Calculated properties

| Compound | Symmetry | System | Functional | Remark | Result | lab value |
|---|---|---|---|---|---|---|
| 8H-carborundum | - | P_{C} (site 2 of 4), 12.5% P-doped | PBE+D3(BJ) | doubtful | net spin magnetization integrated over the cell 0.200 μ_B; largest atomic spin magnetic moment 0.015 μ_B | - |
| PtCu3 | Pm-3m | Ir_{Pt}, substituted fraction x = 1/8 | optB86b-vdW | doubtful: it includes the strain energy of another functional's geometry | substitution energy E_sub 1.15 eV | - |
| 6H-cadmium diiodide | P3m1 | - | HSE06 | - | theoretical band-gap energy 3.18 eV | CdI2 (P63mc): band gap = 3.2 eV (an indirect gap, at an unstated temperature, by optical absorption, on a single crystal) |
| Co (cobalt metal) | Fm-3m | - | MACE-MPA-0 (machine-learned potential) | - | longitudinal wave velocity of the polycrystalline aggregate 6.216 km/s; polycrystalline transverse sound velocity 3.428 km/s; elastic Debye temperature θ_D 513.0 K | Debye temperature = 410 K (cubic); Co (P63/mmc): transverse speed of sound = 3.1 km/s (293 K); Co (hcp, P63/mmc): longitudinal speed of sound = 5730 m/s (293 K) |
| Sb2Se3 (diantimony triselenide) | Pnma | free-standing 2D crystal, 1 layer thick | LDA | - | electron affinity (EA) 4.51 eV | Sb2Se3 (Pnma): electron affinity = 4.15 eV |
| B1 aluminium nitride(001) surface | - | film thickness 10.1 Å | PBE | doubtful: it includes the strain energy of another functional's geometry | specific surface energy 1.24 J m⁻² | - |
| MnFeCo(100) surface | I4mm | film thickness 7.0 Å | PBEsol | - | average nearest-neighbour interatomic distance 2.382 Å; film thickness t from the outermost nuclear positions 5.775 Å; shortest interatomic distance 2.336 Å | - |
| TaP | P-6m2 | (11-20) surface, 16.4 Å film | SCAN | - | E_vac − E_F 4.18 eV | - |